cubic LiTl₂CoCl₆ (space group Fm-3m) by r2SCAN+rVV10 -> formation energy -1.3 eV atom⁻¹
fluorite-type CuAl₂ (space group Fm-3m) by r2SCAN -> modulus of rigidity (G) 62 GPa, modulus of elasticity 156 GPa; vs measured: CuAl2 (I4/mcm): shear modulus 41.4 GPa (4.2 K, ultrasonic pulse-echo), Young's modulus 110 GPa
Cu Σ5(310) with B and Zr by VASP (PBEsol) -> grain boundary formation energy -1.56 J m-2, segregation energy E_seg -1.63 eV per solute, excess volume per GB area ΔV/A 1.29 Å
Ca in a 800 nm thick Ga₁₄In₂₂N₃₆ layer doped to 4 × 10¹⁷ cm⁻³ by drift-diffusion with HSE06 capture coefficients and PBE+U band edges corrected to HSE06 -> VOC 0.909 V, solar energy conversion efficiency 5.68 %
orthorhombic La₅Ni₂Rh₃ (space group Immm) by r2SCAN+rVV10 -> total magnetic moment per atom 0.0 μB/atom
IrPtGe (space group Pnma), (101) surface by r2SCAN -> vacuum work function 4.9 eV
rhombohedral Ra₂FeNbO₆ (space group R-3m) by r2SCAN -> highest magnetic moment on any atom 3.76 Bohr magnetons, magnetization 0.00 T, energy of the lowest non-ferromagnetic order relative to the ferromagnetic state -254 meV per magnetic atom
tetragonal Mg₂ZnF₆ (space group P4₂/mnm) by r2SCAN -> total magnetic moment per atom 0.0 μB/atom